{"compound": "ordered W0.5Mo0.5S2", "system": "2D form, +1.5% biaxial strain in its plane", "method": "PBEsol", "⟨d_NN⟩ [Å]": 2.403, "thickness d from the bottommost to the topmost atom [Å]": 3.094, "minimum first-shell distance around Mo [Å]": 2.404, "maximum distance from Mo to its first-shell neighbors [Å]": 2.410}
{"compound": "Ta2NbC3", "space_group": "Ima2", "method": "WC", "E_f [eV atom⁻¹]": -0.2}
{"compound": "AuGa3", "space_group": "Pm-3n", "method": "PBEsol", "remark": "doubtful", "electronic density of states near the Fermi level (within about 0.2 eV) [states/eV per atom]": 0.414}
{"compound": "cubic SrTiO3", "system": "+1.5% uniaxial strain along [111], other dimensions held", "method": "rev-vdW-DF2", "remark": "without LO-TO splitting", "highest Γ-point phonon frequency [cm^-1]": 500, "lab value": "unstrained SrTiO3 (cubic perovskite, Pm-3m): highest zone-centre phonon 546 cm⁻¹ (earlier experimental reports)"}
{"compound": "RuAl2B6", "space_group": "R-3m", "method": "PBE", "E_f [eV atom⁻¹]": 0.0}
{"compound": "SnPtS2Se2", "space_group": "P2/m", "method": "rev-vdW-DF2", "remark": "doubtful", "electron band mass [m0]": 0.66}
{"compound": "RuCo2Ni", "space_group": "P3m1", "method": "PBEsol", "net magnetization [μB per atom]": 0.8}
{"compound": "GaAl2BP4", "space_group": "Pm", "system": "+2% biaxial strain in the (001) plane", "method": "HSE06@PBE", "calculated energy band gap [eV]": 1.6}